NaLi2Bi3S6 (C2/m, No. 12) by optB88-vdW -> cell volume per atom 22.9 Å³/atom
Ge3Sn3P5N3 (P-6, No. 174) by PBE -> cell volume per atom 21.1 Å³/atom
Ni3Al4 (C2/m, No. 12) by MACE-MPA-0 (machine-learned potential) -> cell volume per atom 12.5 Å³/atom
Sb4Ga2Se6Te3 (Cm, No. 8) by PBE+D3(BJ) -> cell volume per atom 26.1 Å³/atom
Cu6PtNi (P-6m2) by PBEsol -> cell volume per atom 11.8 Å³/atom
PdNiGeSi (Pmn21, No. 31) by LDA -> cell volume per atom 13.6 Å³/atom
ordered Hf0.5Ti0.5O2 (Pnc2, No. 30) by vdW-DF-cx -> cell volume per atom 11.2 Å³/atom
ordered KBr0.5Cl0.5 (P4/mmm, No. 123) by PBE -> cell volume per atom 30.6 Å³/atom
Ca4BiSbO (Cmcm) by r2SCAN -> cell volume per atom 26.1 Å³/atom
Ti2Sn3Se10 (C2/m, No. 12) by r2SCAN+D3(BJ) -> cell volume per atom 24.7 Å³/atom
TaNb3Ge2Se2 (C2, No. 5) by PBE -> cell volume per atom 17.8 Å³/atom
α-arsenic by PBE+D3(BJ) -> cell volume per atom 21.0 Å³/atom [measured: volume = 21.52 Å³/atom (299 K, diffraction)]
HfTi3O8 (P1) by PBE -> cell volume per atom 12.4 Å³/atom
Ge5Si (Imm2) by LDA -> cell volume per atom 21.7 Å³/atom
ZnGeN2 (zinc germanium nitride) (R3m, No. 160) by PBE -> cell volume per atom 12.0 Å³/atom [measured: ZnGeN2 (Pna21): volume = 11.40 Å³/atom (diffraction)]
Ga2Sc3InN6 (Cm, No. 8) by PBEsol -> cell volume per atom 10.9 Å³/atom
Na3AuO (Pm-3m, No. 221) by PBE -> cell volume per atom 19.7 Å³/atom
In3Ga2As3Sb2 (R3m, No. 160) by PET-OMat-S+D3(BJ) (machine-learned potential) -> cell volume per atom 28.7 Å³/atom
Cr3Si-type triniobium aluminide by SCAN -> cell volume per atom 17.2 Å³/atom
HfZrCO (R3m, No. 160) by PBEsol -> cell volume per atom 12.2 Å³/atom
Hf2Zr2AuCu (C2/m, No. 12) by PET-MAD-S 1.6 (machine-learned potential) -> cell volume per atom 19.9 Å³/atom
Sc3BSn (Pm-3m, No. 221) by PET-OMat-S (machine-learned potential) -> cell volume per atom 20.2 Å³/atom [measured: volume = 19.10 Å³/atom (diffraction)]
β-NaFeO2-type magnesium silicon nitride by r2SCAN -> cell volume per atom 10.6 Å³/atom
PtPb4 (P4/nbm, No. 125) by PBEsol -> cell volume per atom 26.6 Å³/atom [measured: volume = 26.55 Å³/atom (diffraction)]
MnCoAlIn (Imma, No. 74) by PBE -> cell volume per atom 14.4 Å³/atom
RbAuO (I4/mmm, No. 139) by MACE-MPA-0 (machine-learned potential) -> cell volume per atom 25.3 Å³/atom
Sb4Se3STe2 (Pm, No. 6) by LDA -> cell volume per atom 27.5 Å³/atom
CdAs2O6 (cadmium metaarsenate) (P-31m, No. 162) by PBEsol -> cell volume per atom 11.2 Å³/atom [measured: volume = 10.91 Å³/atom (293 K, diffraction)]
IrCuAl4 (I422, No. 97) by PET-OMat-S (machine-learned potential) -> cell volume per atom 15.5 Å³/atom
rhombohedral BiAlO3 (R3c) by MACE-MPA-0 (machine-learned potential) -> cell volume per atom 11.6 Å³/atom
TiReFeCo (P4mm, No. 99) by LDA -> cell volume per atom 12.2 Å³/atom
MoReS4 (Pm, No. 6) by r2SCAN+D3(BJ) -> cell volume per atom 17.7 Å³/atom